DFT results

We ran SevenNet-l3i5 (machine-learned potential) on NiAs-type MnSe in P63/mmc (+3% biaxial strain in the (0001) plane, other dimensions held) and found that its elastic strain energy is 14.89 meV atom⁻¹ and its mean biaxial stress (tension positive) is 3.996 GPa.

We ran MACE-MPA-0 (machine-learned potential) on CoFe3Mn3 in Cm, #8 (+1% equibiaxial strain in (100)) and found that its volume per atom is 10.8 Å³/atom.

When Cs2Pt3S2Se2 in Fmm2, #42 is calculated with PET-OMAD-S+D3(BJ) (machine-learned potential), the wavenumber of the lowest-lying optical phonon at the Brillouin zone centre (negative if imaginary) is 60.86 cm-1.

When S6SiZn4 in Cc, #9 is calculated with PBEsol, the volume per atom is 19.2 Å³/atom.

We ran PBEsol on Al2NiTa in I-4m2, #119 and found that its cell parameter a is 3.773 angstrom, its unit-cell parameter c is 8.068 angstrom, its crystallographic density Dx is 8.489 g/cm³ and its mean NN distance is 2.668 angstrom.

When Br3CsSr in Pnma, #62 is calculated with PBEsol, the ΔEf is -2.15 eV atom⁻¹.

We ran LDA on Ag2GaTe4V in I-4, #82 (under uniaxial strain of +3% in the [001] direction) and found that its maximum spin magnetic moment on a single atom is 1.793 μ_B, its elastic strain energy is 2.006 meV atom⁻¹ and its σ_uniaxial (tensile > 0) is 0.782 GPa.

When FNNb in Pmn21, #31 is calculated with SevenNet-0 (machine-learned potential), the modulus of rigidity (Hill average) is 45.82 GPa, the Young's modulus (Voigt–Reuss–Hill average) is 122.9 GPa, the Hill-averaged Poisson ratio is 0.341, the speed of sound (longitudinal, polycrystalline) is 6.015 km s⁻¹, the transverse sound velocity vt of the polycrystalline aggregate is 2.956 km s⁻¹ and the elastic Debye temperature θD is 417.2 K.

When Co3Fe2Pt in Cmmm, #65 is calculated with MACE-MPA-0 (machine-learned potential) (remark: without LO-TO splitting), the maximum zone-center phonon frequency (no LO-TO splitting) is 243 cm-1.

When Ba2FeNbO6 in P4/mmm, #123 (at 7.5 GPa) is calculated with r2SCAN, the electronic density of states near the Fermi level (within about 0.2 eV) is 0.135 states/eV per atom, the spin polarization near EF is -45.28 % and the maximum spin magnetic moment on a single atom is 3.764 μ_B.

We ran rev-vdW-DF2 on HfO8Si3 in P2/m, #10 (with the lattice vectors of GeSi3O8) and found that its hole conductivity effective mass (directional harmonic mean) is 1.518 m₀.

When Al4BN6Sc in P3m1, #156 (at 4.5 GPa) is calculated with r2SCAN, the computed lowest direct band-gap energy E_dir is 2.771 eV.

We ran PBEsol on CrP in P63/mmc (started as NiAs type) and found that its bulk modulus B is 216 GPa.

When an atomically thin sheet of CdF2 is calculated with PBEsol (remark: without LO-TO splitting), the maximum zone-center phonon frequency (no LO-TO splitting) is 329 cm-1.

When AlSb (-3% equibiaxial strain in (001)) is calculated with r2SCAN+rVV10, the CBM effective mass is 0.30 m₀. Experimentally, unstrained AlSb (F-43m) has an electron mass of 0.39 m_e (300 K).

We ran PBE+D3(BJ) on Al2O6SiZn in P-3m1, #164 and found that its CBM effective mass is 0.43 m₀.

We ran LDA on C5NbSi4 in P3m1, #156 and found that its electronic density of states near the Fermi level (within about 0.2 eV) is 0.344 states/eV per atom.

When Hg3Ni4Sn3 in P2/m, #10 (-1.5% equibiaxial strain in (001)) is calculated with PET-OMat-S (machine-learned potential), the elastic strain energy is 3.474 meV atom⁻¹ and the mean biaxial stress (tension positive) is -2.032 GPa.

We ran PET-OMat-S+D3(BJ) (machine-learned potential) on Ta2O5 in Cmmm (+3% uniaxial strain along [001]) and found that its volume per atom is 14.4 Å³/atom. When unstrained Ta2O5 (Pmmm) is measured, the volume is 12.73 Å³/atom (diffraction).

When Al4CHf8N3 in P-3m1, #164 is calculated with SevenNet-l3i5 (machine-learned potential), the ΔEf is -1.02 eV atom⁻¹.

We ran PBE+D3(BJ) on TiMo2NbS8 in P3m1 (-3% uniaxial strain along [1-100], other dimensions held) and found that its electronic density of states near the Fermi level (within about 0.4 eV) is 0.288 states/eV per atom, its elastic strain energy is 10.91 meV atom⁻¹ and its σ_uniaxial (tensile > 0) is -6.356 GPa.

When GeHfO7Sc2 in Cm, #8 is calculated with AM05, the hole conductivity effective mass (directional harmonic mean) is 3.145 m₀.

When FeRhNi2 in Fm-3m is calculated with PBE (remark: doubtful: a missing or small moment may come from starting with too little spin, or none), the crystallographic density Dx is 9.800 g/cm³, the mean NN distance is 2.477 angstrom, the cell parameter a is 5.720 angstrom and the average nearest-neighbor distance at the 8-coordinate Rh site is 2.477 angstrom.

We ran MACE-MPA-0+D3(BJ) (machine-learned potential) on MoS3TeW in Imm2, #44 (under biaxial strain of -2.25% in the (010) plane, other dimensions fixed) and found that its elastic strain energy is 17.25 meV atom⁻¹ and its mean biaxial stress (tension positive) is -6.675 GPa.